When K3Zn2F7 (I4/mmm) is measured, the volume is 14.60 Å³/atom (diffraction). At the LDA level, K3Zn2F7 (space group I4/mmm, tetragonal) shows an atomic volume of 13.6 Å^3/atom.